Simulation summary

MgHgZn2TeSe3 in #9 was studied in HSE12s, where its calculated band-gap energy equals 1.75 eV.
Within HSE06, CaIrGaSn in #36 (at 0.5 GPa) is found to have a calculated band-gap energy of 0.00 eV.
Hg4STe3 in #156 was studied in vdW-DF-cx, where its calculated band-gap energy equals 0.00 eV.
Ga3BP2Sb2 in #8 (+3% shear strain between [100] and [010]) was studied in WC, where its calculated band-gap energy equals 0.00 eV.
Within HISS, Fe5CoPd2Ni2 in P4/mmm (-1% biaxial strain in the (001) plane) is found to have a calculated band-gap energy of 0.00 eV.
Within HSE06, BeO in #136 is found to have a calculated band-gap energy of 9.18 eV. Measurements on BeO (wurtzite, P63mc) find a band gap of 10.6 eV.
C2H6N10O2 in #2 (at 6 GPa) was studied in rVV10, where its calculated band-gap energy equals 2.87 eV.
Within HSE06, Cs2CaMg2Te4 in C2/m is found to have a calculated band-gap energy of 2.99 eV.
C3H6N8 in P-1 (at 4 GPa) was studied in HSE06+D3(BJ), where its calculated band-gap energy equals 5.16 eV.
MnSnGe in I4mm (spins 90° spiral) was studied in PBEsol, where its calculated band-gap energy equals 0.00 eV.
Ca2CoRh3 in #166 was studied in r2SCAN, where its calculated band-gap energy equals 0.00 eV.
CaS2C2O6F6 in #148 was studied in PBEsol+D3(BJ), where its calculated band-gap energy equals 6.79 eV.
Pb4Cd2Te5Se in C2/m (-1% biaxial strain in the (001) plane) was studied in optB88-vdW, where its calculated band-gap energy equals 0.00 eV.
Pb2Cd3SeTe4 in #107 (at 3 GPa) was studied in SOGGA11, where its calculated band-gap energy equals 0.00 eV.
Within HSE06, TaRuFeIn in F-43m is found to have a calculated band-gap energy of 1.16 eV.
Within HSE06, InSbS2 in #12 is found to have a calculated band-gap energy of 0.99 eV.
Within PBEsol, K3Ag3SbAs in R3m (at 6 GPa) is found to have a calculated band-gap energy of 0.65 eV.
CaCu2Al in R-3m (on the lattice of BaCu2Al) was studied in HSE06, where its calculated band-gap energy equals 0.00 eV.
Within LDA, ZrNi2Ge in #194 is found to have a calculated band-gap energy of 0.00 eV.
Within HSE06+D3, C2H10N2OTe3W in P21/c is found to have a calculated band-gap energy of 1.91 eV.
Within PBEsol, Sc2BiSb in #156 (P3m1 order with 25% unlike pairs) is found to have a calculated band-gap energy of 0.00 eV.
Within HSE06, ScCuOS in #166 is found to have a calculated band-gap energy of 2.34 eV.
VS2 in Pa-3 (spins parallel) was studied in HSE06, where its calculated band-gap energy equals 1.83 eV.
Mg2ZrSnO6 in #146 was studied in RS-DDH, where its calculated band-gap energy equals 6.45 eV.